{"formula": "Pd₂W", "sg": "Immm", "case": "(001) biaxial strain, ε = +3%", "xc": "r2SCAN-L", "volume [Å³ per atom]": 15.7}
{"formula": "NbRhAg2", "sg": "P4/mmm", "xc": "LDA", "volume [Å³ per atom]": 15.6}
{"formula": "pyroxene-type BiGaO₃", "case": "(010) biaxial strain, ε = +0.75%", "xc": "PBEsol", "volume [Å³ per atom]": 13.9}
{"formula": "AuBiTe₂", "sg": "R3̄m", "xc": "TPSS", "volume [Å³ per atom]": 28.7}
{"formula": "Sb₂Se₅Sn", "sg": "P1", "xc": "rVV10", "volume [Å³ per atom]": 33.3}
{"formula": "Ge₃La₂Pt", "sg": "Imm2", "xc": "PBEsol", "volume [Å³ per atom]": 22.5}
{"formula": "ilmenite-type MgO₃Ti", "case": "(112̄0) biaxial strain, ε = +2%", "xc": "rigid-ion Morse (force field)", "volume [Å³ per atom]": 10.9, "experimental value": "unstrained MgO3Ti (R-3): volume 10.26 Å³/atom (diffraction)"}
{"formula": "CuLa₃Se₇Si", "sg": "P6₃", "xc": "r²SCAN", "volume [Å³ per atom]": 25.7}
{"formula": "KCuI2", "sg": "I-42d", "xc": "rev-vdW-DF2", "remark": "doubtful: it relaxed to a cell whose proportions differ from the given one's by over 8%", "volume [Å³ per atom]": 35.1}
{"formula": "LiSn2I5", "sg": "C2", "xc": "PET-OMAD-S+D3(BJ) (machine-learned potential)", "volume [Å³ per atom]": 34.4}
{"formula": "AgNi₂Sn", "sg": "P6₃/mmc", "xc": "BEEF-vdW", "volume [Å³ per atom]": 16.0}
{"formula": "CaLa₂Ni₂", "sg": "Cmmm", "xc": "r2SCAN+rVV10", "volume [Å³ per atom]": 26.2}
{"formula": "Ta2TiWC2", "sg": "P3m1", "xc": "MS-B86bl", "volume [Å³ per atom]": 13.2}
{"formula": "Al₂Fe₇", "sg": "P3̄m1", "case": "at a pressure of 9 GPa", "xc": "CHGNet 0.3.0 (machine-learned potential)", "volume [Å³ per atom]": 11.0}
{"formula": "AgInO₈Te₂", "sg": "C2/m", "xc": "r2SCANh", "volume [Å³ per atom]": 15.9}
{"formula": "Mg₂PbSc", "sg": "P4/mmm", "xc": "r²SCAN", "volume [Å³ per atom]": 22.5}